DFT results

Crystal & Symmetry & Case & Method & Remark & Calculated band gap [eV] & expt. \\
\hline
MnFeIr4Co2 & Pmmm & 2 + 2 superlattice & PBEsol & not the ground state; doubtful & 0.00 & - \\
scandium niobate & No. 18 & - & r2SCAN & - & 3.03 & ScNbO4 (monoclinic wolframite-type, P2/c): band gap 4.8 eV (powder, UV-vis diffuse reflectance) \\
RbKCdO2 & I4mm & - & r2SCAN & - & 1.99 & - \\
Mn3Ni & P-6m2 & - & PBEsol & - & 0.00 & - \\
t-zirconia & - & - & TASK & - & 5.22 & band gap 5.8 eV (tetragonal) \\
Sc2VPO8 & P2/c & 2 + 2 superlattice & M11 & - & 10.40 & ScV0.5P0.5O4 (alloy, I41/amd): band gap 3.46 eV (295 K, diffuse reflectance) \\
Tb$_{2}$CuInC & No. 123 & - & HSE06 & - & 0.00 & - \\
CeAuSi & P63mc & - & TM & - & 0.00 & - \\
sodium metasilicate & No. 36 & - & GW (G₀W₀@HSE06) & - & 7.35 & - \\
Cu$_{4}$SnGeS$_{6}$ & No. 1 & (1,1) superlattice & HSEsol & - & 0.80 & - \\
Co3Ni3Pt2 & Pmmm & 1 + 1 superlattice & HSE06 & - & 0.00 & - \\
Ti$_{2}$ZnN MAX phase & - & - & LDA & - & 0.00 & - \\